r2SCAN+rVV10 gives Sb$_{2}$SeS$_{2}$ (Pnma, No. 62) a V/N of 28.1 Å³/atom.
DFT-r2SCAN predicts that triclinic CaGe$_{2}$O$_{5}$ has a V/N of 11.4 Å³/atom. Experiment gives it a volume of 11.35 Å³/atom (diffraction).
DFT-r2SCAN predicts that Ti$_{3}$Mn$_{2}$Rh (P4/mmm, No. 123) has a bulk elastic modulus of 161 GPa.
DFT-r2SCAN gives Sr2OTe (P4/nmm) a magnetization M of 0.00 μB/atom.
DFT-r2SCAN gives BaAl2O4 (P6322) a V/N of 14.9 Å³/atom. Experiment gives BaAl2O4 (P6322) a volume of 14.88 Å³/atom (diffraction).
G0W0@HSE06 predicts that Cd$_{4}$TeSe$_{3}$ (Pmm2, No. 25) has a min. E$_{g}$^dir (G0W0, HSE06 start) of 1.68 eV and a difference between the lowest direct and fundamental band gaps (E$_{dir}$ − E$_{g}$) from G₀W₀ on top of HSE06 of 0.00 eV.
DFT-r2SCAN gives olivine-type Mg$_{2}$SiS$_{4}$ a calculated density of 2.43 g/cm3, a ΔE vs. competing phases of -44 meV atom⁻¹ and a cohesive energy (E$_{coh}$) of 4.17 eV/atom.
r2SCAN+rVV10 gives the (210) face of LiCaSb (Pnma, No. 62) an E$_{surf}$ of 0.78 J m-2.
DFT-r2SCAN predicts that the (031) face of dicesium disulfide (Immm, No. 71) has an E$_{surf}$ of 0.14 J m-2.
DFT-HSE06 gives MnC4N4H20Te2 (C2/c) a theoretical smallest direct band-gap energy E$_{g}$,dir of 2.39 eV.
DFT-r2SCAN gives Sr$_{2}$ZnInSn$_{2}$ (P6$_{3}$/mmc, No. 194) a magnetization M of 0.00 μB/atom.
r2SCAN+DMFT at 600 K with a fixed double counting, paramagnetic gives Mn$_{5}$Co$_{3}$ (P4/mmm, No. 123) (double counting: fixed, bands: r2scan, kelvin: 600) a band gap of the paramagnetic state from DMFT of 0.0 eV, a largest long-time local moment (z component, paramagnetic DMFT) of 3.25 μ_B and a largest unscreened (instantaneous) local moment along one axis within DMFT of 3.48 μ_B.
DFT-r2SCAN predicts that NaYPd$_{6}$O$_{8}$ (Pm$\bar{3}$, No. 200) has a V/N of 11.9 Å³/atom.
diffusion Monte Carlo on cohesion (with LDA's fixed nodes) predicts that tellurium(IV) fluoride (P2$_{1}$2$_{1}$2$_{1}$, No. 19) has an atomisation energy per atom calculated with diffusion QMC of 3.20 eV/atom.
DFT-HSE06 gives ZnFeCrO4 (Imma) a maximum on-site magnetic moment of 4.04 μ_B, a magnetisation μ$_{0M}$ of 0.32 T and a ferromagnetic stabilization energy relative to the lowest competing magnetic order of -34 meV per magnetic atom.
DFT-r2SCAN predicts that the (001) surface of RbCu2S3 (C2/m) has an E$_{surf}$ of 0.15 J m-2.